strontium gallium arsenide SrGa₂As₂ (P2/m, #10)
functional: HSE06
computed least direct gap: 0.83 eV

bismuth tin telluride Bi₂SnTe₄ (R3̄m, #166)
functional: HSE06+D3
computed least direct gap: 0.62 eV
computed band gap with spin-orbit coupling: 0.06 eV
density: 7.78 g/cm³
energy above competing phases: -1 meV/atom
measured: density 7.49 g/cm³ (trigonal, calculated from lattice parameters)

zinc tin fluoride ZnSnF₆ (R3̄, #148)
functional: HSE06
computed least direct gap: 6.40 eV
computed band gap with spin-orbit coupling: 6.39 eV

SrAu2GeSe4 (I222)
functional: HSE06
computed least direct gap: 1.14 eV
computed band gap with spin-orbit coupling: 1.11 eV

Mg2HfO4 (C2/m)
functional: HSE06
computed least direct gap: 5.49 eV

Ge5Te4Se (I4/mmm)
functional: HSE06
computed least direct gap: 0.37 eV
computed band gap with spin-orbit coupling: 0.24 eV

AgGaSeS (Cc, #9)
functional: HSE06+D3
computed least direct gap: 1.92 eV
computed band gap with spin-orbit coupling: 1.90 eV
density: 5.37 g/cm³
energy above competing phases: 3 meV/atom
measured: AgGaSeS (alloy, I-42d): band gap 2.33 eV (nanostructure, UV-vis absorption edge extrapolation)

manganese tin oxide MnSn₂O₆ (P4₂/mnm, #136)
functional: HSE06
computed least direct gap: 3.04 eV
density: 6.50 g/cm³
energy above competing phases: 42 meV/atom

Nd2W3O12 (Pbcn)
functional: HSE06
remark: 4f levels left out
computed least direct gap: 6.16 eV
computed band gap with spin-orbit coupling: 6.07 eV

Sr3Nd4O9 (Cc)
functional: HSE06
remark: 4f levels left out
computed least direct gap: 5.40 eV

yttrium scandium oxide Y₇ScO₁₂ (C2/c, #15)
functional: HSE06
computed least direct gap: 5.57 eV

CuAu-ordered Ga₀.₅Al₀.₅As
functional: r2SCANh
computed least direct gap: 2.06 eV
computed band gap with spin-orbit coupling: 1.85 eV
density: 4.51 g/cm³
energy above competing phases: 5 meV/atom